{"compound": "(110) MnAlSi surface", "space_group": "I4mm", "system": "4.2 Å thick film", "method": "optPBE-vdW", "maximum site-projected spin moment [μB]": 1.973}
{"compound": "Fe3Co3Ni", "space_group": "I4mm", "system": "(110) surface, 3.5 Å film", "method": "r2SCAN", "mean distance to the closest neighbouring atom [Å]": 2.424, "height difference between the highest and lowest nuclei in the film [Å]": 1.961, "shortest interatomic distance [Å]": 2.358}
{"compound": "Na₂UI₆", "space_group": "R3̄", "system": "isolated sheet, 2L", "method": "TASK", "CBM depth below vacuum [eV]": 5.30}
{"compound": "Cu2CdSiSe4", "space_group": "Pmn21", "system": "Hg substituting for Cd, 1 in 4", "method": "HSE06", "theoretical largest eigenvalue gap in the neighborhood of the Fermi level [eV]": 1.412, "theoretical energy gap between occupied and unoccupied states [eV]": 1.412}
{"compound": "(101̄1) RuPt surface", "space_group": "R3̄m", "system": "4.7 Å thick film", "method": "HSE06", "workfunction [eV]": 5.37}
{"compound": "tetragonal YNbO₄", "space_group": "I4₁/a", "system": "Bi_Nb defect, x_Bi = 25%", "observed": "undoped YNbO4 (C2/c): band gap = 4.1 eV (powder, absorption edge and luminescence excitation)", "method": "r2SCAN+D3(BJ)", "remark": "doubtful: the cells may differ in a second way, such as a distortion that only some of them made, so their differences needn't come from the stated change", "theoretical largest eigenvalue gap in the neighborhood of the Fermi level [eV]": 2.572, "theoretical energy gap between occupied and unoccupied states [eV]": 2.572}
{"compound": "(001) PdNi₂Sn₄ surface", "space_group": "C2/m", "system": "10.1 Å thick film", "method": "r2SCAN", "workfunction [eV]": 4.37}
{"compound": "Bi₄Se₄ICl₃", "space_group": "Pm", "method": "r2SCAN", "crystal density [g/cm3]": 6.050, "mean distance to the closest neighbouring atom [Å]": 2.827, "a [Å]": 7.851, "unit cell dimension b [Å]": 4.093, "unit cell dimension c [Å]": 11.84, "cell angle beta (conventional cell) [°]": 91.97}
{"compound": "Zr₄BN₂", "space_group": "P2₁/m", "system": "V_N⁰ defect, supercell size: 28 atoms", "method": "r2SCAN+D3(BJ)-ATM+SOC", "N(E) within ~0.4 eV of EF [states/eV per atom]": 0.437}
{"compound": "Pb₈S₄Se₃Te", "space_group": "P1̄", "method": "BEEF-vdW", "theoretical largest eigenvalue gap in the neighborhood of the Fermi level [eV]": 0.583, "theoretical energy gap between occupied and unoccupied states [eV]": 0.583}
{"compound": "Y4SiPTe2", "space_group": "P2/m", "method": "PET-OMat-S (machine-learned potential)", "volume [Å³ per atom]": 26.6}
{"compound": "Nb2MoCo", "space_group": "Fm-3m", "system": "(110) surface, 8.8 Å film", "method": "LDA", "remark": "doubtful", "workfunction [eV]": 4.34}
{"compound": "Ta₂AgAl₃", "space_group": "P6₃/mmc", "system": "V_Ag⁰ defect, 36-atom supercell, elemental reference states", "method": "PBEsol", "E_f [eV]": 0.86}
{"compound": "ErNi₃Si₂", "space_group": "P6/mmm", "method": "r2SCAN", "theoretical E_gap [eV]": 0.00}
{"compound": "(110) Sc₅RhGa₄ surface", "space_group": "P4/mmm", "system": "7.0 Å thick film", "method": "r2SCAN", "workfunction [eV]": 3.98}
{"compound": "RbCaBrI2", "space_group": "P21/m", "system": "(010) surface, 9.2 Å film", "method": "r2SCAN", "ionization potential (IP) [eV]": 6.10}